Simulation summary

Crystal; Space group; Case; Method; Remark; Result; measured
Co2Cu; P4/mmm; -; PET-OMat-S (machine-learned potential); -; lowest optical phonon at the zone centre (negative if imaginary) -125.4 cm⁻¹; -
Mg2Zn3O5; Imm2; -; PBEsol; -; "lattice constant a 3.232 Å; lattice constant b 16.08 Å; lattice constant c 4.558 Å; density 4.552 g/cm³; mean distance to the nearest neighbour 1.969 Å; shortest distance from Zn to its first shell of neighbours 1.967 Å"; -
NiFe; Pm-3m; -; PBE; -; "density of states within about 0.2 eV of the Fermi level 1.577 states/eV per atom; mean Fermi velocity 2.450 10⁵ m/s; spin polarisation near the Fermi level -81.57 %; largest spin moment on one atom 2.791 μB"; NiFe (alloy, Fm-3m): ordered moment 2.6 μB (for Fe, neutron diffuse scattering)
Al5Co2MnPtCu; Pm; -; PBEsol; -; "density 7.609 g/cm³; mean distance to the nearest neighbour 2.481 Å; lattice constant a 6.484 Å; lattice constant b 2.873 Å; lattice constant c 6.638 Å; β of the conventional cell 91.70 °"; -
B2 CdAu; Pm-3m, cubic; -; PBE; -; volume 19.4 Å³/atom; volume 18.30 Å³/atom (diffraction)
ordered Ge₀.₅Si₀.₅O₂; Cmmm, orthorhombic; -; PBE+D3(BJ); -; mean electronic relative permittivity 3.860; -
CaHgBi; F-43m; -; r2SCAN; without LO-TO splitting; top optical phonon 138 cm-1; -
B2PN; -; sheet, -1.5% biaxial strain in its plane; PBEsol; without LO-TO splitting; top optical phonon 1313 cm-1; -